Calculated properties

1. stannite-type Cu₂CdGeTe₄: r2SCAN-L formation energy per atom -0.2 eV/atom
2. Cs₂Mg₃Zr₂S₈ (space group P-1, No. 2): r2SCAN+rVV10 formation energy per atom -1.7 eV/atom
3. K₂AcLuSe₄ (space group P2/m, No. 10): MACE-MPA-0 (machine-learned potential) polycrystalline shear modulus in the Voigt-Reuss-Hill approximation 19.73 GPa, Hill Young's modulus EH 49.25 GPa, polycrystalline Poisson's ratio ν (Hill average) 0.248, longitudinal acoustic velocity (polycrystalline average) 3.373 km s⁻¹, transverse elastic wave velocity in the polycrystal 1.951 km s⁻¹, Debye temperature from elastic constants 203.3 K
4. Ca₂InSbO₆ (space group C2/m, No. 12), (100) biaxial strain, ε = +0.8%: optPBE-vdW calculated smallest direct gap 2.089 eV [lab value: unstrained Ca2InSbO6 (P21/c): band gap = 4.5 eV (powder, diffuse reflectance)]